Simulation summary

Q: What does EAM (force field) give for AlCu (space group P-6m2, no. 187) (remark: doubtful: it relaxed to a cell whose proportions differ from the given one's by over 8%)?
A: The volume is 14 Å³/atom.
In the lab, AlCu (C2/m) shows a volume of 14.03 Å³/atom (diffraction).